DFT results

CaPt₄Al₆ (space group P6̄m2) by r2SCAN → formation energy per atom -1.03 eV per atom
BaIn₂P₂ (space group P2₁/c) by r2SCAN+rVV10 → electron band mass 0.53 mₑ
CoGaCrO₄ (space group P4₁22) by r2SCAN+U → 300 K effective density of valence-band states N_V 5.1e+20 cm^-3, energy offset ΔE to the next same-spin valence band 0.00 eV, separation of the valence-band edges of the two spin channels 0.77 eV
KMnInBr₄ (space group P2₁/m) by HSE06 → maximum absolute local magnetic moment on Mn (atomic-sphere integration) 4.39 μB
NbNi₂P₂ (space group P3̄m1) by r2SCAN → Fermi-level density of states 0.60 per eV per atom
Ca₂TaMoO₆ (space group C2/m) by r2SCAN+U → rigidity modulus 80.0 GPa, E 208 GPa, Poisson ratio (ν) 0.30, D_calc 6.07 g cm⁻³, bulk modulus of elasticity 175 GPa, universal anisotropy index (5G_V/G_R + K_V/K_R − 6) 0.76
CsCuPuSe₃ (space group Cmcm) by HSE06 → computed bandgap 0.98 eV
VSi₂O₆ (space group C2/c) by r2SCAN+U → average net Bader charge per V atom 2.29 e, average net Bader charge per Si atom 3.35 e, average net Bader charge per O atom -1.50 e
RbPbGaSe₃ (space group Cmcm) by r2SCAN+rVV10 → main component V_zz of the EFG tensor at Rb 0.77 ×10²¹ V/m², Rb-site field-gradient asymmetry parameter 0.82, absolute value of the nuclear quadrupole coupling constant of rubidium 2.48 MHz, highest-frequency Rb NQR line 1.37 MHz, main component V_zz of the EFG tensor at Pb 12.8 ×10²¹ V/m², Pb-site field-gradient asymmetry parameter 0.08
thallous selenide (space group P3̄m1) by r2SCAN+rVV10 → real part of the dielectric function at 633 nm 19, dielectric loss factor ε″ at 633 nm wavelength 11
NiPt (space group Pmmm) by r2SCAN → magnitude of the Ni spin magnetic moment with spin-orbit coupling 0.90 μB
SnGeSb2 (space group R-3m) by r2SCAN+rVV10 → C_abs/V of a small sphere in water (400–700 nm) 4.7 μm²/μm³, C_abs/V of a small sphere in water (700–1350 nm) 1.1 μm²/μm³
Ba₆Si₅N₂ (space group Pmmn) by r2SCAN → number of electrons in occupied 5p states per Ba atom 6.0, occupied Ba 5p band center relative to the Fermi level -13.79 eV, number of electrons in occupied 3p states per Si atom 3.2, occupied Si 3p band center relative to the Fermi level -2.16 eV, number of electrons in occupied 2p states per N atom 4.5, occupied N 2p band center relative to the Fermi level -3.00 eV
Y4Rh2Zn5 (space group P2/m) by r2SCAN → Fermi-level density of states 0.65 per eV per atom
VRh₅Al₄ (space group P4/mmm) by r2SCAN → main component V_zz of the EFG tensor at V 1.21 ×10²¹ V/m², V-site field-gradient asymmetry parameter 0.04, absolute value of the nuclear quadrupole coupling constant of vanadium 1.52 MHz, highest-frequency V NQR line 0.325 MHz
Sr5Cr5O14 (space group R-3m) by HSE06 → computed E_g (one spin channel) 4.00 eV
TiWO4 (space group Cmmm) by r2SCAN+U → average net Bader charge per Ti atom 2.41 e, average net Bader charge per W atom 2.56 e, average net Bader charge per O atom -1.24 e
Sm₅O₄(SeO₃)₂Cl₃ (space group C2/m) by r2SCAN → distance between the nearest selenium and oxygen atoms 1.66 Å, distance between the nearest samarium and oxygen atoms 2.26 Å, distance between the nearest samarium and chlorine atoms 2.89 Å
Mg₁₄CrVO₁₆ (space group P4/mmm) by r2SCAN+U shifted to the HSE06 gap → optical absorption edge at 1 μm⁻¹ (direct transitions only) 4.75 eV, computed excess of the optical onset over the energy gap 1.90 eV, optical absorption edge at 10 μm⁻¹ (direct transitions only) 6.13 eV, direct contribution to the absorption coefficient at 589 nm 0.00 per μm, theoretical maximum power conversion efficiency of a 0.5 μm thick solar cell from direct absorption 0.2 %
PtSe (space group R-3m) by HSE06 → computed bandgap 0.00 eV
Lu₆RuO₁₂ (space group R3̄) by r2SCAN → μ_0M_s 0.097 T, electron spin polarisation at ε_F 98 %
Ru₃S₈ (space group R3̄) by r2SCAN → Fermi-level density of states 0.50 per eV per atom
Na₂ZnSi (space group Cmcm) by r2SCAN → orbital-resolved DOS at E_F for Zn 3d (eV⁻¹ per Zn atom) 0.001, orbital-resolved DOS at E_F for Si 3p (eV⁻¹ per Si atom) 0.099
La₄Co₂Sn₅ (space group C2/m) by r2SCAN → net spin moment 0.00 μB/atom
PtHg₂ (space group P4/mmm) by r2SCAN → formation energy per atom -0.11 eV per atom; vs experiment: formation enthalpy = -44.4 kJ/mol (quoted)
Ac₃CoO₆ (space group Cmc2₁) by r2SCAN+U → formation energy per atom -3.10 eV per atom
SrMg₂MnH₈ (space group P3̄m1) by HSE06 → maximum absolute local magnetic moment on Mn (atomic-sphere integration) 0.76 μB
Zr₆NiAu₂ (space group P6̄2m) by r2SCAN → interband contribution to ε_2 at 0.5 eV 98, interband contribution to ε_2 at 0.75 eV 64, interband contribution to ε_2 at 1 eV 41, interband contribution to ε_2 at 1.25 eV 30, interband contribution to ε_2 at 1.5 eV 27, interband contribution to ε_2 at 2 eV 21
indium(III) arsenate (space group Pnma) by r2SCAN → elastic tensor component C11 192 GPa, elastic tensor component C12 67.5 GPa, elastic tensor component C13 70.9 GPa, elastic tensor component C22 144 GPa, elastic tensor component C23 44.9 GPa, elastic tensor component C33 104 GPa
bismuth(V) fluoride (space group C2/c) by r2SCAN with spin–orbit coupling → E_g (r2SCAN+SOC) 2.86 eV
NbWS₄ (space group Pm) by r2SCAN+rVV10 → intraband plasma frequency 2.17 eV, r.m.s. Fermi speed 3.08 ×10⁵ m/s, figure of merit ρ_0λ 33.2 ×10⁻¹⁶ Ω m², minimum plasma frequency 0.37 eV, largest intraband plasma frequency 3.02 eV, ρλ product along the best axis 17.1 ×10⁻¹⁶ Ω m²
Ca₄Ag₃Au₂ (space group P3̄m1) by r2SCAN → orbital-resolved DOS at E_F for Ca 3d (eV⁻¹ per Ca atom) 0.41, orbital-resolved DOS at E_F for Ag 4d (eV⁻¹ per Ag atom) 0.024, orbital-resolved DOS at E_F for Au 5d (eV⁻¹ per Au atom) 0.040